DFT results

## monoclinic K2GaYO4 (potassium gallium yttrium oxide) in P2/m, No. 10, on the lattice of K2GaInO4
HISS+SOC results
calculated smallest valence-to-conduction band gap at the same k-point: 5.734 eV

## rhombohedral La3AsO6 in R-3, No. 148
r2SCAN+D3(BJ)-ATM results
cell volume per atom: 16.6 A^3/atom

## tetragonal BaCaMgAu2 intermetallic in I-4m2, No. 119
PET-OMAD-S (machine-learned potential) results
remark: without LO-TO splitting
highest phonon wavenumber at q = 0 (without LO–TO splitting): 240 cm^-1

## monoclinic YWN3 (yttrium tungsten nitride) in Pm, No. 6, -1.2% biaxial strain in the (001) plane
WC results
calculated smallest valence-to-conduction band gap at the same k-point: 0.756 eV

## Ga2NAs in P3m1, -1% biaxial strain in the (0001) plane
rMS-RPBEl results
electronic density of states near the Fermi level (within about 0.2 eV): 0.138 states/eV per atom
elastic strain energy: 1.178 meV atom⁻¹
mean in-plane stress σ∥ (positive = tensile): -1.278 GPa

## tetragonal KNaMg2Bi2 intermetallic in P4mm, No. 99
LAK results
formation energy from the elements: -0.43 eV atom⁻¹

## trigonal Cd3MgSeTe3 in P3m1, No. 156, -1.5% uniaxial strain along [11-20]
DFT (PBEsol) results
min. optical phonon freq. at Γ (imag. as negative): 23.30 cm^-1

## ScNb2Mn3 in P4/mmm, at 4 GPa
DFT-LDA results
remark: doubtful: the result may owe much to the strain of another method's geometry
magnetic moment: 0.28 μ_B/atom

## orthorhombic Sc2ZrS4 (scandium zirconium sulfide) in Cmmm, No. 65
r2SCAN meta-GGA results
formation energy from the elements: -2.11 eV atom⁻¹

## massicot (PbO), -1% biaxial strain in the (100) plane
DFT-LDA results
min. optical phonon freq. at Γ (imag. as negative): 58.55 cm^-1

## rhombohedral Al5P4Sb in R3m, No. 160
HSE06 hybrid DFT results
calculated smallest valence-to-conduction band gap at the same k-point: 1.474 eV

## trigonal BaSnWO6 (barium tin tungsten oxide) in P312, No. 149
LDA+U results
cell volume per atom: 15.3 A^3/atom

## cubic Pd2ZnAl intermetallic in Fm-3m, No. 225
DFT (PBEsol) results
electronic density of states near the Fermi level (within about 0.4 eV): 0.375 states/eV per atom
maximum phonon frequency at Γ (simulation cell): 289.6 cm^-1

## trigonal Ba3SrTa2O9 (barium strontium tantalum oxide) in P-3m1, No. 164, +2% biaxial strain in the (0001) plane, other dimensions held
HSE06 hybrid DFT results
calculated band gap: 4.79 eV

## tetragonal Nb2Zr2CN3 in P4mm, No. 99
DFT (PBEsol) results
electronic density of states near the Fermi level (within about 0.2 eV): 0.344 states/eV per atom

## orthorhombic Sr3SnO4 (strontium tin oxide) in Amm2, No. 38
DFT-LDA results
cell volume per atom: 16.2 A^3/atom

## tetragonal RuCo8 intermetallic in I4/mmm, No. 139
MACE-MPA-0 (machine-learned potential) results
VRH shear modulus G: 106.3 GPa
VRH-averaged elastic modulus E: 271.2 GPa
C11: 366.6 GPa
C12: 84.30 GPa
C13: 153.9 GPa
C33: 295.1 GPa

## cubic LiCu2Si (lithium copper silicide) in Fm-3m, No. 225
PET-OMat-S (machine-learned potential) results
cell volume per atom: 11.9 A^3/atom
experiment: volume 12.04 Å³/atom (diffraction)

## rhombohedral Na3Ag3Sb2 (sodium silver antimonide) in R-3m, No. 166, -1% uniaxial strain along [0001]
DFT-LDA results
cell volume per atom: 23.6 A^3/atom

## In2AlP3 in P63mc
HSE06 hybrid DFT results
calculated smallest valence-to-conduction band gap at the same k-point: 2.052 eV

## orthorhombic Mn3Ga2Al intermetallic in Cmmm, No. 65
DFT (PBEsol) results
electronic density of states near the Fermi level (within about 0.2 eV): 0.496 states/eV per atom
spin polarization near the Fermi level: -33.47 %
maximum atom-resolved spin moment: 2.435 μB

## cubic LiZrRuAs (lithium zirconium ruthenium arsenide) in F-43m, No. 216
SevenNet-0+D3(BJ) (machine-learned potential) results
remark: without LO-TO splitting
highest phonon wavenumber at q = 0 (without LO–TO splitting): 343 cm^-1

## SrOBr in C2/m, at 3 GPa
r2SCAN+D3(BJ) results
cell volume per atom: 20.8 A^3/atom

## cubic CaF2 (calcium fluoride) in Fm-3m, No. 225, +1% biaxial strain in the (110) plane
DFT-LDA results
calculated smallest valence-to-conduction band gap at the same k-point: 7.178 eV
experiment: unstrained CaF2 (fluorite, Fm-3m): smallest direct gap 11.7 eV (single crystal, Γ15-Γ1 interband transition, above exciton peak, reflection spectra)